Simulation summary

| Crystal | Symmetry | System | Method | Volume [Å³/atom] | experiment |
|---|---|---|---|---|---|
| iron diantimonide (FeSb<sub>2</sub>) | Pnnm, orthorhombic | spin-restricted | r2SCAN+rVV10 | 19.6 | FeSb2 (Pnnm): volume 20.32 Å³/atom (diffraction) |
| MnTeO<sub>2</sub>F<sub>4</sub> | P-1, triclinic | - | r2SCAN+U | 13.8 | - |
| RbSnIBr<sub>2</sub> | P4/mbm, tetragonal | - | r2SCAN+rVV10 | 38.7 | - |
| LuTiO<sub>3</sub> | Pnma, orthorhombic | - | r2SCAN+U+rVV10 | 11.2 | - |
| CdAl2Se4 | Pc | - | HSEsol | 25.2 | CdAl2Se4 (I-4): volume 25.20 Å³/atom (diffraction) |
| RbAlH<sub>2</sub> | Pnma, orthorhombic | - | r²SCAN | 21.3 | - |
| protactinium metal (Pa) | I4/mmm, tetragonal | - | r²SCAN | 24.5 | volume 24.94 Å³/atom (diffraction) |
| MnCrCl<sub>6</sub> | C2, monoclinic | - | r2SCAN+U | 24.2 | - |